{"formula": "Sc4InAl2GaN8", "sg": "P2/m", "case": "+2% uniaxial strain along [010], other dimensions held", "xc": "GGA-PBEsol", "calculated E_g^dir [eV]": 0.804}
{"formula": "cubic aluminium nitride", "sg": "F-43m, No. 216", "case": "+0.75% biaxial strain in the (111) plane", "xc": "GW (G0W0@PBEsol)", "calculated E_g^dir [eV]": 5.574, "lab value": "AlN (F-43m): smallest direct gap 5.93 eV (film, spectroscopic ellipsometry)"}
{"formula": "ordered BeTe0.75Se0.25", "sg": "P-43m, No. 215", "xc": "PBE0", "calculated E_g^dir [eV]": 3.397}
{"formula": "argentic oxide", "sg": "I41/a, No. 88", "case": "+3% biaxial strain in the (100) plane, other dimensions held", "xc": "GGA-PBEsol", "remark": "doubtful: the gap is so narrow that the bands may be crossed or inverted", "calculated E_g^dir [eV]": 0.330}
{"formula": "ordered Cd0.5Zn0.5Sn0.5Ge0.5O3", "sg": "R3, No. 146", "xc": "DFT-LDA", "calculated E_g^dir [eV]": 1.590}
{"formula": "Al4Se3S", "sg": "P3m1", "case": "on the lattice of Ga4Se3S", "xc": "HSE", "calculated E_g^dir [eV]": 2.739}
{"formula": "calcite-type scandium orthoborate", "xc": "HSEsol", "calculated E_g^dir [eV]": 6.319}
{"formula": "pentafluorophosphorane", "sg": "P63/mmc, No. 194", "case": "on the lattice of AsF5", "xc": "rev-vdW-DF2", "calculated E_g^dir [eV]": 7.042}
{"formula": "ordered Hf0.25Zr0.75O2", "sg": "R-3m, No. 166", "case": "at 5 GPa", "xc": "GGA-PBEsol", "calculated E_g^dir [eV]": 3.670}
{"formula": "marcasite ferrous disulfide", "sg": "Pnnm, No. 58", "xc": "DFT-LDA", "calculated E_g^dir [eV]": 1.234}
{"formula": "In2GaPSb2", "sg": "I-4m2, No. 119", "xc": "PBE0", "calculated E_g^dir [eV]": 1.006}
{"formula": "LiSbO2", "sg": "P3m1", "case": "at 4 GPa", "xc": "PBE+D3", "calculated E_g^dir [eV]": 1.404}
{"formula": "ordered Hf0.5Ti0.5O2", "sg": "Pmmm, No. 47", "xc": "r²SCAN", "calculated E_g^dir [eV]": 2.284}
{"formula": "willemite-II trisilicon tetranitride", "case": "+3% biaxial strain in the (111) plane", "xc": "WC", "calculated E_g^dir [eV]": 3.510, "lab value": "unstrained Si3N4 (cubic spinel, Fd-3m): band gap 4.8 eV (powder, soft X-ray absorption and emission spectroscopy)"}
{"formula": "TaNb2AsO10", "sg": "Pm, No. 6", "case": "-3% uniaxial strain along [010], other dimensions held", "xc": "SCAN", "calculated E_g^dir [eV]": 1.300}
{"formula": "elpasolite cesium lithium lanthanum chloride", "xc": "GW (G0W0@PBE)", "remark": "doubtful: the result may have an error that comes from the set-up or the analysis", "calculated E_g^dir [eV]": 10.35}